RaSnO3 (space group Pm-3m)
functional: r²SCAN
cell volume per atom: 14.6 A^3/atom

tetragonal V3Pd2 (space group I4/mmm, #139)
functional: r²SCAN
cell volume per atom: 13.9 A^3/atom

orthorhombic HgBe3S2Se2 (space group Pmm2, #25), +1.6% isotropic strain within the (001) plane
functional: r²SCAN
strain energy Es: 3.317 meV atom⁻¹
mean in-plane stress σ∥ (positive = tensile): 1.776 GPa

C49 hafnium digermanide, -0.75% isotropic strain within the (001) plane
functional: HISS
cell volume per atom: 17.4 A^3/atom
experimental value: unstrained HfGe2 (Cmcm): volume = 18.03 Å³/atom (diffraction)

orthorhombic Al2In2AsBi3 (space group Pmm2, #25)
functional: N12
cell volume per atom: 32.4 A^3/atom

hexagonal RbBeP (space group P63/mmc, #194)
functional: HSE06
computed bandgap energy: 1.58 eV

Bi2S2Te (space group C2/m)
functional: rev-vdW-DF2
direction-averaged hole mass mh (harmonic mean): 0.446 mₑ
shear modulus (VRH average): 22.38 GPa
VRH Young's modulus: 56.22 GPa
elastic stiffness constant C11: 81.31 GPa
elastic stiffness constant C12: 26.66 GPa

tetragonal Y2PdAg (space group P4/mmm, #123), -1% isotropic strain within the (110) plane
functional: PET-OMat-S (machine-learned potential)
strain energy Es: 1.696 meV atom⁻¹
mean in-plane stress σ∥ (positive = tensile): -1.205 GPa

YCuC2 (space group Amm2)
functional: r²SCAN
cell volume per atom: 12.5 A^3/atom

orthorhombic SnSi2O6 (space group Ima2, #46)
functional: r²SCAN
remark: without LO-TO splitting
top zone-centre optical mode: 1171 cm-1

orthorhombic ScGaAl2N4 (space group Pmm2, #25)
functional: r²SCAN
lattice parameter a: 3.195 Å
unit-cell parameter b: 6.405 Å
cell length c: 4.535 Å
mass per unit volume: 4.020 g cm⁻³
average nearest-neighbour interatomic distance: 1.933 Å

orthorhombic BaSr2CaSe4 (space group Cmmm, #65), +0.75% isotropic strain within the (010) plane
functional: LDA
cell volume per atom: 29.3 A^3/atom

orthorhombic Cd3ZnTe4 (space group Pmm2, #25)
functional: r²SCAN
cell volume per atom: 33.5 A^3/atom

β-gallium sesquioxide (space group C2/m, #12), +2% isotropic strain within the (001) plane
functional: LDA
cell volume per atom: 10.7 A^3/atom
experimental value: unstrained Ga2O3 (C2/m): volume = 10.44 Å³/atom (273 K, diffraction)

tetragonal CuSc3N2S2 (space group P-4m2, #115), constrained to the CuIn3N2S2 lattice
functional: PBEsol
lowest q = 0 optical phonon frequency ν_opt (minus sign if imaginary): 63.69 cm-1

delafossite YCuO2 (space group R-3m, #166)
functional: HSE06
computed bandgap energy: 3.91 eV
experimental value: YCuO2 (phase not stated): optical gap = 3.5 eV